DFT results

## Nd2PdO4 in I4/mmm, on the lattice of Nd2CuO4
PBE results
calculated electronic band gap: 0.0 eV

## monoclinic germanium dioxide (GeO2) in C2/c, no. 15, +1.6% biaxial strain parallel to (001)
PBEsol results
calculated electronic band gap: 3.3 eV
experiment: unstrained GeO2 (rutile, P42/mnm): band gap = 4.68 eV (10 K, optical absorption)

## NaNbO2S in P4/mmm
B3LYP+D3(BJ) results
calculated electronic band gap: 2.0 eV

## orthorhombic K5RbS6 in Amm2, no. 38, -3% biaxial strain parallel to (100)
LDA results
calculated electronic band gap: 1.2 eV

## monoclinic Li2HfWO6 in C2, no. 5, -0.8% strain applied along the [001] axis
HSE06@PBE results
calculated electronic band gap: 5.2 eV

## tetragonal Sc3InAl2N6 in P4mm, no. 99, -0.8% biaxial strain parallel to (001)
PBE0 results
calculated electronic band gap: 2.2 eV

## PbTiO2S in Pmm2, at 6 GPa
HSE06 results
calculated electronic band gap: 1.0 eV

## orthorhombic Nb3V2CN4 in Amm2, no. 38, +1.5% biaxial strain parallel to (010)
PBEsol results
calculated electronic band gap: 0.0 eV

## chalcopyrite zinc germanium arsenide, -1% biaxial strain parallel to (110)
HSE06@PBE results
calculated electronic band gap: 1.0 eV
experiment: unstrained ZnGeAs2 (I-42d): band gap = 1.15 eV

## orthorhombic titanium orthosilicate (TiSiO4) in Cmmm, no. 65, (001) plane strained biaxially by +1.6%, remaining dimensions unchanged
HSE06 results
calculated electronic band gap: 2.7 eV

## hexagonal InGaO3 in P6_3/mmc, no. 194
PBEsol results
calculated electronic band gap: 1.5 eV
experiment: InGaO3 (β-Ga2O3 type, C2/m): band gap = 3.3 eV (approximate)

## L10 MnNi
LDA results
calculated electronic band gap: 0.0 eV
experiment: MnNi (L1_0, P4/mmm): band gap = 0 eV (a metal, no gap)

## Pd6Ge2Si in P-62c
r2SCAN results
calculated electronic band gap: 0.0 eV

## tetragonal Cs3NbO8 in I-42m, no. 121
PBE results
calculated electronic band gap: 2.9 eV

## trigonal SnTiS4 in P3m1, no. 156, with the lattice vectors of SnGeS4
GW (G₀W₀@PBE) results
calculated electronic band gap: 1.3 eV

## Rh4Ti3Al in Im-3m, on the lattice of Ni4Ti3Al
LDA results
calculated electronic band gap: 0.0 eV

## SiO2 in Cc, -2.4% uniaxial strain along [010]
LDA results
calculated electronic band gap: 5.6 eV
experiment: unstrained SiO2 (phase not stated): band gap = 9.0 eV (indirect)

## orthorhombic MoWO5 in Amm2, no. 38, with the lattice vectors of HfWO5
r2SCAN results
calculated electronic band gap: 0.0 eV

## Al7InN8 in Cmmm
PBE results
calculated electronic band gap: 3.5 eV

## orthorhombic ordered K0.5Li0.5AuS in Amm2, no. 38, +0.8% biaxial strain parallel to (001)
PBE+D3(BJ) results
calculated electronic band gap: 1.9 eV

## Tl2PbSnBr6 in P4/m, at 4 GPa
HSEsol results
calculated electronic band gap: 0.8 eV

## monoclinic ordered LuTa0.5Nb0.5O4 in C2, no. 5
PBEsol results
calculated electronic band gap: 3.6 eV

## tetragonal KBaI2Br in P4/mmm, no. 123
SCAN results
calculated electronic band gap: 3.8 eV

## NaCl-type indium monotelluride, (001) plane strained biaxially by +1%, remaining dimensions unchanged
r2SCAN results
calculated electronic band gap: 0.0 eV
experiment: unstrained InTe (tetragonal TlSe-type, I4/mcm): band gap = 0.4 eV (77 K, scanning tunnelling spectroscopy)

## rhombohedral WSn3S8 in R-3m, no. 166, (0001) plane strained biaxially by -2.4%, remaining dimensions unchanged
PBE results
calculated electronic band gap: 0.0 eV

## trigonal Zn6SeS2Te3 in P31m, no. 157, (0001) plane strained biaxially by +1.6%, remaining dimensions unchanged
HSE06@PBE results
calculated electronic band gap: 1.2 eV

## orthorhombic SnCaHf2O6 in Pmm2, no. 25, at 6 GPa
PBEsol results
calculated electronic band gap: 2.7 eV

## tetragonal ordered Zr0.5Ti0.5N in P4/mmm, no. 123, +1% uniaxial deformation along [001], cell otherwise fixed
PBE results
calculated electronic band gap: 0.0 eV

## PbSb2Te4 in R-3m
LDA results
calculated electronic band gap: 0.3 eV

## rhombohedral Cd2AsI in R-3m, no. 166
r2SCAN results
calculated electronic band gap: 0.0 eV

## hexagonal tungsten carbide (WC) in P6_3/mmc, no. 194, at 10 GPa
PBE results
calculated electronic band gap: 0.0 eV
experiment: WC (P-6m2) at ambient pressure: band gap = 0 eV (a metal, no gap)

## tetragonal BaCa2PAs in P4mm, no. 99, +1.6% biaxial strain parallel to (100)
HSE06@PBE results
calculated electronic band gap: 2.2 eV